Simulation summary

| crystal | space group | system | functional | remark | result | experiment |
|---|---|---|---|---|---|---|
| ZrNbSr₂O₆ | #123 | - | MACE-MPA-0 (machine-learned potential) | - | volume 14.2 Å³/atom | - |
| PtMgSr₃O₆ | #167 | uniaxial [11̄00] strain of +0.8% | DFT-LDA | - | volume 13.0 Å³/atom | unstrained PtMgSr3O6 (R-3c): volume = 13.56 Å³/atom (293 K, diffraction) |
| Y2InGa5 | I4/mmm | - | MACE-MPA-0 (machine-learned potential) | - | lowest optical phonon at the zone centre (negative if imaginary) -40.49 cm⁻¹ | - |
| Bi₂Ni | #12 | -0.8% (001) biaxial strain | GGA-PBE | - | longest distance from Ni to its first shell of neighbours 2.943 Å; strain normal to the (001) plane 0.673 % | - |
| Zr₃PbBa₂O₉ | #123 | - | MACE-MPA-0 (machine-learned potential) | - | bulk modulus 154 GPa | - |
| Cu₃Ni | #65 | +1.2% (100) biaxial strain | GGA-PBE | - | volume 11.9 Å³/atom | - |
| 1T-stannic selenide | - | - | r2SCAN+rVV10 | - | volume 26.3 Å³/atom | volume = 25.74 Å³/atom (diffraction) |
| YSc2Al2N5 | R-3m | - | GGA-PBE | - | electron effective mass 0.31 m_e | - |
| Fe3Co2Mn | P-3m1 | +1% biaxial strain in the (10-10) plane | AM05 | - | theoretical band gap 0.00 eV | - |
| Sc₄GeAlC₂ | #187 | uniaxial [0001] strain of +3% | GGA-PBE | - | density of states within about 0.2 eV of the Fermi level 0.451 states/eV per atom; energy relative to the unstrained cell 8.423 meV/atom; uniaxial stress, positive in tension 5.175 GPa | - |
| AlInCdO₄ | #160 | uniaxial [0001] strain of -1.5% | MACE-MPA-0 (machine-learned potential) | - | energy relative to the unstrained cell 1.762 meV/atom; uniaxial stress, positive in tension -2.945 GPa | - |
| ordered In₀.₅Ga₁.₅O₃ | #8 | +1.5% (001) biaxial strain | GGA-PBE | - | volume 12.2 Å³/atom | - |
| MnB₂ (manganese diboride) | #191 | +2.25% (0001) biaxial strain | AM05 | - | magnetic moment 0.00 μB/atom | unstrained MnB2 (AlB2 type, P6/mmm): saturation moment per atom = 0.0833 μB (bulk magnetic measurements) |
| YNi2Al3 | P6/mmm | -3% biaxial strain in the (11-20) plane | GGA-PBE | doubtful: the average over energy may be far from the value at the Fermi level itself, and can even change the other way | density of states within about 0.4 eV of the Fermi level 0.480 states/eV per atom | - |
| Ga₂Ta | #191 | - | DFT-LDA | - | density of states within about 0.2 eV of the Fermi level 0.476 states/eV per atom; mean Fermi velocity 4.770 10⁵ m/s | - |
| Al₃AuHf₂ | #166 | +2.4% (112̄0) biaxial strain | MACE-MPA-0 (machine-learned potential) | - | volume 18.0 Å³/atom | - |
| Ni₃PdGe₄ | #6 | -2.4% (010) biaxial strain | PET-OMat-S (machine-learned potential) | - | volume 14.3 Å³/atom | - |
| NbZrC₂ | #166 | - | PET-MAD-S 1.6 (machine-learned potential) | - | volume 12.0 Å³/atom | - |
| HfN (hafnium(III) nitride) | #194 | uniaxial [0001] strain of +3.6% | MACE-MPA-0 (machine-learned potential) | - | energy relative to the unstrained cell 20.00 meV/atom; uniaxial stress, positive in tension 14.94 GPa | - |
| Sc₂BiTiO₆ | #146 | using the TiBiFe₂O₆ cell parameters | r2SCAN meta-GGA | - | magnetic moment 0.10 μB/atom | - |
| wurtzite CdTe | P63mc | +1% biaxial strain in the (0001) plane | PBE0@PBE | - | theoretical smallest direct gap 2.172 eV | CdTe (P63mc): band gap = 1.47 eV (film, UV-Vis absorption) |
| GaIn₂ScN₄ | #65 | uniaxial [001] strain of +1.5% | PET-OMat-S (machine-learned potential) | - | energy relative to the unstrained cell 1.490 meV/atom; uniaxial stress, positive in tension 2.625 GPa | - |
| PbLi₂GeS₄ | #82 | -1% (001) biaxial strain | SevenNet-0 (machine-learned potential) | - | energy relative to the unstrained cell 0.467 meV/atom; mean in-plane stress, positive in tension -0.303 GPa | - |
| Ti₂HfGeO₈ | #25 | - | GGA-PBEsol | - | volume 11.8 Å³/atom | - |
| spinel magnesium gallium oxide | - | +1% (001) biaxial strain | GGA-PBE | - | electron effective mass 0.28 m_e | - |
| SrSc2ZrO6 | I-42m | - | SevenNet-l3i5 (machine-learned potential) | - | volume 12.8 Å³/atom | - |
| hexagonal PbPt | - | - | r2SCAN meta-GGA | - | density 14.91 g/cm³; mean distance to the nearest neighbour 2.808 Å; lattice constant a 4.327 Å; lattice constant c 5.524 Å; mean distance from the Pb site to its 6 nearest neighbours 2.855 Å | a = 4.258, c = 5.467 Å (anti-NiAs type, 298 K) |
| Zn₂Cd₂S₃Se | #156 | - | PET-OMat-S (machine-learned potential) | without LO-TO splitting | highest zone-center phonon 313 cm-1 | - |
| WZrO₅ | #107 | - | DFT-LDA | - | volume 18.8 Å³/atom | - |
| hcp metallic silver | #194 | uniaxial [0001] strain of +0.5% | PET-OMAD-S (machine-learned potential) | without LO-TO splitting | highest zone-center phonon 170 cm-1 | - |
| ordered Ga₀.₇₅Al₀.₂₅Bi | #160 | - | PET-OMAD-S (machine-learned potential) | - | shear modulus (Hill average) 16.88 GPa; Young's modulus (Hill average) 44.39 GPa; elastic constant C11 67.05 GPa; elastic constant C12 28.67 GPa; elastic constant C13 24.40 GPa; elastic constant C33 70.70 GPa | - |
| WTiC₂ | #123 | - | revPBE | - | bulk modulus 308 GPa | - |